| Formula | Symmetry | System | Method | Remark | Result | observed |
|---|---|---|---|---|---|---|
| ordered GeS₀.₄Te₀.₆ | Cm, no. 8 | (010) surface, slab thickness = 8.0 Å | PBEsol | - | ionisation energy 4.81 eV | - |
| chalcopyrite CuGaTe₂ | - | (110) surface, slab thickness = 8.6 Å | r2SCAN | doubtful: it includes the strain energy of another functional's geometry | surface energy σ 0.37 J/m² | - |
| BiP | R3m, no. 160 | (11-20) surface, slab thickness = 10.2 Å | PBE+D3(BJ) | doubtful: it includes the strain energy of another functional's geometry | surface energy σ 0.86 J/m² | - |
| CdAs | Pbca | (010) surface, 11.7 Å film | PBEsol | - | mean nearest-neighbour distance 2.547 Å; slab thickness between the outermost nuclei 9.477 Å; shortest interatomic distance d_min 2.453 Å | - |
| Al₅P₂As₂Sb | Imm2, no. 44 | - | LAK | - | calculated band-gap energy 1.53 eV | - |
| Tl4Se3S | Fmm2 | - | PET-OMat-S (machine-learned potential) | - | ω_max(Γ) of the simulation cell 246.3 cm⁻¹; ΔH_mix relative to TlSe (I4/mcm) and TlS (I4/mcm) 2.310 meV/atom | - |
| Ge4SSe3 | Pm | Al substituting for Ge (site 1 of 4), 6.25% Al | rev-vdW-DF2 | - | calculated largest energy gap near the Fermi level 0.371 eV; calculated energy gap between occupied and unoccupied states 0.000 eV | GeS0.25Se0.75 (alloy, Pnma): band gap 1.27 eV (nanostructure, diffuse reflectance) |
| CdCoO2 | R-3m | - | vdW-DF2 | doubtful: it includes the strain energy of another functional's geometry | heat of formation -1.06 eV/atom | - |